First-principles data

orthorhombic La4N2S3 (Pnnm, no. 58); r²SCAN; r2SCAN electronic dielectric constant 6.33
hexagonal Zn2InGaO5 (P63/mmc, no. 194); r²SCAN; r2SCAN electronic dielectric constant 4.07
TaO(AsO4) (P41212); r²SCAN; r2SCAN electronic dielectric constant 3.39
monoclinic Bi4O5F2 (P21, no. 4); r²SCAN; r2SCAN electronic dielectric constant 4.23
tetragonal CuAl2VN4 (I-42m, no. 121); r²SCAN; r2SCAN electronic dielectric constant 8.98
Ta3Ir4Al2Sb3 (P-43m); r²SCAN; r2SCAN electronic dielectric constant 16.47
rhombohedral Li2Ca2MgSn2Te6 (R3m, no. 160); r²SCAN; r2SCAN electronic dielectric constant 10.93
orthorhombic SiC (Pnnm, no. 58); r²SCAN; r2SCAN electronic dielectric constant 6.56 [lab value: SiC (α): electronic permittivity 6.7 (from n squared)]
In2GaAlAs4 (R3m); r²SCAN; r2SCAN electronic dielectric constant 11.17
orthorhombic Y2HfS5 (Pnma, no. 62); r²SCAN; r2SCAN electronic dielectric constant 7.99
monoclinic IrSiTe (C2/c, no. 15); r²SCAN; r2SCAN electronic dielectric constant 17.00
Li3Cu2Al5S10 (P21); r²SCAN; r2SCAN electronic dielectric constant 4.74
monoclinic In5P8S5 (C2, no. 5); r²SCAN; r2SCAN electronic dielectric constant 7.71
cubic MgTiN2 (Fd-3m, no. 227); r²SCAN; r2SCAN electronic dielectric constant 11.26
BiOS (I4/mmm); r²SCAN; r2SCAN electronic dielectric constant 8.90
rhombohedral Al17P18H3 (R3m, no. 160); r²SCAN; r2SCAN electronic dielectric constant 7.17
NbXeF7 (P21/c); r²SCAN; r2SCAN electronic dielectric constant 2.34
Dy2O3 (P-3m1); r²SCAN; r2SCAN electronic dielectric constant 4.17 [lab value: Dy2O3 (phase not stated): electronic permittivity 3.42 (optical-region permittivity, evaporated thin film, amorphous or polycrystalline)]
monoclinic Li2Ba2Mg2Al2GeSiN8 (C2, no. 5); r²SCAN; r2SCAN electronic dielectric constant 4.89
α-PbO2-type GeO2; r²SCAN; r2SCAN electronic dielectric constant 4.08 [lab value: GeO2 (P42/mnm): electronic permittivity 4.1 (in the basal plane)]
Sr2HfTiO6 (P21/c); r²SCAN; r2SCAN electronic dielectric constant 4.75
melilite-type Ba2ZnGe2OS6; r²SCAN; r2SCAN electronic dielectric constant 4.42
monoclinic Ba16Al8SnSb7S39Cl (Cm, no. 8); r²SCAN; r2SCAN electronic dielectric constant 5.32
norsethite BaMg(CO3)2 (R-3c, no. 167); r²SCAN; r2SCAN electronic dielectric constant 2.69